MgTi$_2$P$_2$O$_{10}$ (P2$_1$/c, No. 14) | PBE | calculated bandgap energy 3.19 eV; vs lab value: band gap = 3.37 eV (powder, diffuse reflectance)
Si$_7$C (P$\bar{4}$3m, No. 215), (111) plane strained biaxially by -1.6% | GFN1-xTB (tight binding) | calculated bandgap energy 0.00 eV
YCd (Pm$\bar{3}$m, No. 221) | LDA | calculated bandgap energy 0.00 eV
zirconium mononitride (ZrN) (Fm$\bar{3}$m, No. 225), in the TiN lattice | r²SCAN | calculated bandgap energy 0.00 eV; vs lab value: unstrained ZrN (NaCl type, Fm-3m): band gap = 0 eV (a metal, no gap)
InSbSe$_3$ (R3m, No. 160) | HSE06 | calculated bandgap energy 0.00 eV; vs lab value: InSbSe3 (Pnma): band gap = 0.92 eV (optical measurement)
CsLiTe$_2$ (P6$_3$/mmc, No. 194), 1.5 GPa | HSE06 | calculated bandgap energy 0.37 eV
GaN (P63/mmc) | r2SCAN+rVV10 | calculated bandgap energy 1.74 eV; vs lab value: GaN (P63mc): band gap = 3.36 eV (300 K, direct)
In$_2$GaAlP$_2$As$_2$ (Pm, No. 6) | PBE | calculated bandgap energy 0.45 eV